Calculated properties

[HSE12] La3Ir7Rh2 in No. 166: N(E) within ~0.4 eV of E_F = 0.560 states/eV per atom
[vdW-DF-cx] B2 nickel monoaluminide, tungsten incorporated on the nickel sublattice, on 1 of 16 sublattice sites (remark: doubtful: it includes the strain energy of another functional's geometry): substitutional energy = 2.51 eV
[r2SCAN] Y2MnSe4 in No. 141, indium incorporated on the manganese sublattice, on 1 of 4 sublattice sites: lattice parameter a = 8.241 Å, unit-cell parameter c = 11.61 Å, doped-site bond distance d_avg, averaged over the 4 nearest neighbours = 2.696 Å, relative change in volume per atom = 1.510 %
[PET-OMAD-S (machine-learned potential)] Pt2BiTe3 in No. 164, indium incorporated on the bismuth sublattice, on 1 of 6 sublattice sites: substitutional energy = -0.17 eV
[WC] ZrS2Br2, chlorine incorporated on the bromine sublattice in a sheet, 6.25% Cl doping (remark: doubtful: the result may have an error that comes from the set-up or the analysis): electron affinity (EA) = 4.59 eV
[SevenNet-l3i5 (machine-learned potential)] rutile (titanium dioxide): atomic volume = 10.7 Å³/atom; vs experiment: volume = 10.39 Å³/atom (diffraction)
[r2SCAN+rVV10] (11-20) BaNiSn2 surface in No. 166, 8.7-Å-thick slab (remark: doubtful): N(E) within ~0.2 eV of E_F = 0.609 states/eV per atom
[r2SCAN] V3RhAu in I4mm, Co substituting for Rh, 1 in 5: N(E) within ~0.4 eV of E_F = 0.856 states/eV per atom
[LAK] WSTe, neutral sulfur antisite on the tungsten site (6-fold site) in a sheet, pure-element reservoirs, 36-atom supercell (remark: doubtful: it includes the strain energy of another functional's geometry): ΔE_f = 5.31 eV
[BEEF-vdW] (100) LaNiSiN surface in No. 129, 5.7-Å-thick slab (remark: doubtful: it includes the strain energy of another functional's geometry): surface energy per unit area = 1.55 J m-2
[vdW-DF2] (10-11) Pt3Al2 surface in No. 194, 8.8-Å-thick slab: N(E) within ~0.2 eV of E_F = 0.346 states/eV per atom
[HISS] CaPtGa6 in No. 123, palladium incorporated on the platinum sublattice, on 1 of 4 sublattice sites: N(E) within ~0.4 eV of E_F = 0.231 states/eV per atom